DFT results

When Lu3Zn2P3O2 (space group P3m1, trigonal) is calculated with HSE06, the calculated E_g is 1.14 eV.
When Mn6NiZnSn (space group P3m1, trigonal) is calculated with r²SCAN, the density ρ is 7.11 g/cc, the E_compound − E_competing phases is 49 meV/atom, the atomisation energy per atom is 3.26 eV/atom and the density of states at the Fermi level is 0.52 per eV per atom.
When ZnTh(BO3)2 (space group I-42d, tetragonal) is calculated with r²SCAN, the misfit strain for the best symmetry-preserving match to Ge(001) is 3.6 %.
We ran r2SCAN+rVV10 on ThMnGeO (space group P4/nmm, tetragonal) and found that its density ρ is 8.91 g/cc, its E_compound − E_competing phases is 12 meV/atom, its atomisation energy per atom is 6.15 eV/atom and its density of states at the Fermi level is 0.04 per eV per atom.
We ran r²SCAN on CuNi3O4 (space group P4/nmm, tetragonal) and found that its misfit strain for the best symmetry-preserving match to Fe(001) is 1.4 %, its minimum coincidence cell area A_min on Fe(001) (misfit ≤ 2%) is 8.00 Å², its misfit strain ε on Fe(001) (optimal simple match with symmetry preserved) is 1.4 % and its epitaxial strain on Fe(001) (best simple match) is 1.4 %.
When LaMn2O6 (space group P-31m, trigonal) is calculated with r²SCAN, the formation energy is -2.41 eV/atom.
When NaMn2GaO4 (space group Pc) is calculated with r²SCAN, the atomic volume is 13.0 Å³ per atom.
We ran r²SCAN on SrFe2As2 (space group I4/mmm, tetragonal) and found that its maximum atomic magnetic moment μ_max is 2.86 μB, its magnetization is 0.00 T, its magnitude of the spin polarisation of the Fermi-level density of states is 0.0 % and its ferromagnetic stabilization energy relative to the lowest competing magnetic order is -225.9 meV per magnetic atom. Experiment gives it an ordered moment of 1.01 μB (for Fe, in the slightly orthorhombic phase below 205 K, at 1.5 K, by neutron diffraction, on a powder).
We ran r2SCAN+U on Mn4PCl5 (space group I41/amd, tetragonal) and found that its misfit strain ε on Ni(001) (optimal simple match with symmetry preserved) is 5.1 %.
When SrSi(BO3)2 (space group I-42d, tetragonal) is calculated with r²SCAN, the misfit strain ε on Ge(001) (optimal simple match with symmetry preserved) is 4.6 %.
When MnNi3Ga (space group I4mm, tetragonal) is calculated with r²SCAN, the misfit strain for the best symmetry-preserving match to Si(001) is 3.2 %, the minimum coincidence cell area A_min on Si(001) (misfit ≤ 2%) is 237 Å², the misfit strain ε on Si(001) (optimal simple match with symmetry preserved) is 3.2 % and the epitaxial strain on Si(001) (best simple match) is 3.2 %.
When rock-salt MnO (space group Fm-3m, cubic) is calculated with PBE+U, the density ρ is 5.14 g/cc. When it is measured, the density is 5.4 g/cm³ (given as specific gravity).
When Ca2Co15Br2 (space group P-3) is calculated with r²SCAN, the formation energy is -0.28 eV/atom.
We ran r²SCAN on YZnAsO (space group P63mc, hexagonal) and found that its density ρ is 5.75 g/cc, its E_compound − E_competing phases is 109 meV/atom and its atomisation energy per atom is 4.74 eV/atom.
When zabuyelite (Li2CO3) (space group C2/c) is calculated with r²SCAN, the magnetization M is 0.00 μB/atom.
We ran r²SCAN on Ba3Fe2O5Br2 (space group I4/mmm, tetragonal) and found that its magnetization M is 0.00 μB/atom.
When Mn5Ni8Cu3Ga4 (space group I4mm) is calculated with r²SCAN, the magnetization M is 1.15 μB/atom.
We ran r²SCAN on Mn2PtTe (space group Cmme, orthorhombic) and found that its atomic volume is 22.3 Å³ per atom.
We ran r2SCAN+U on rutile FeF2 (space group P42/mnm, tetragonal) and found that its magnetization M is 0.00 μB/atom. When FeF2 (amorphous) is measured, the saturation moment per atom is 1.3 μB (film, approximate; saturated at high field, below 21 K, magnetization).
We ran HSE06 on LiCa4Sb3O (space group I4/mcm, tetragonal) and found that its calculated direct band gap is 1.23 eV.
When SrSiO3 (space group I-4, tetragonal) is calculated with r²SCAN, the atomic volume is 15.1 Å³ per atom. When SrSiO3 (C2/c) is measured, the volume is 14.87 Å³/atom (293 K, diffraction).
When BaGdFe2O5 (space group P4/mmm) is calculated with r²SCAN, the density ρ is 6.99 g/cc, the E_compound − E_competing phases is 24 meV/atom and the atomisation energy per atom is 5.82 eV/atom.
When BeMo2O4 (space group Fd-3m, cubic) is calculated with r²SCAN, the misfit strain for the best symmetry-preserving match to Fe(001) is 0.2 %, the minimum coincidence cell area A_min on Fe(001) (misfit ≤ 2%) is 33 Å², the misfit strain ε on Fe(001) (optimal simple match with symmetry preserved) is 0.2 % and the epitaxial strain on Fe(001) (best simple match) is 0.2 %.
When Li2MgF4 (space group Imma, orthorhombic) is calculated with r²SCAN, the formation energy is -3.43 eV/atom.
When La2Co15Br2 (space group P-3, trigonal) is calculated with r²SCAN, the formation energy is -0.29 eV/atom.
We ran HSE06 on BeAl2O4 (space group Fd-3m) and found that its calculated direct band gap is 8.64 eV. When BeAl2O4 (Pnma) is measured, the band gap is 9.0 eV (single crystal, 300 K, estimate from VUV reflection and luminescence excitation spectra).
When Li2HfO3 (space group C2/c) is calculated with GGA-PBE, the atomic volume is 10.2 Å³ per atom.
We ran r²SCAN on MnNiAl (space group P4mm) and found that its maximum atomic magnetic moment μ_max is 3.76 μB, its magnetization is 0.00 T, its magnitude of the spin polarisation of the Fermi-level density of states is 0.0 % and its ferromagnetic stabilization energy relative to the lowest competing magnetic order is -80 meV per magnetic atom.
We ran r²SCAN on Cs3MoO3F3 (space group R3, rhombohedral) and found that its misfit strain for the best symmetry-preserving match to Si(111) is 1.1 %, its minimum coincidence cell area A_min on Si(111) (misfit ≤ 2%) is 39 Å², its misfit strain ε on Si(111) (optimal simple match with symmetry preserved) is 1.1 % and its epitaxial strain on Si(111) (best simple match) is 1.1 %.
When Mn4Ru2TlTe2 (space group P4/mmm, tetragonal) is calculated with r²SCAN, the calculated E_g is 0.00 eV.
When CrVO3 (space group P21/m, monoclinic) is calculated with r2SCAN+U, the maximum atomic magnetic moment μ_max is 2.37 μB, the magnetization is 0.00 T and the ferromagnetic stabilization energy relative to the lowest competing magnetic order is -124 meV per magnetic atom.
When LaYMn2Si2 (space group P4mm, tetragonal) is calculated with r²SCAN, the magnetization M is 0.00 μB/atom.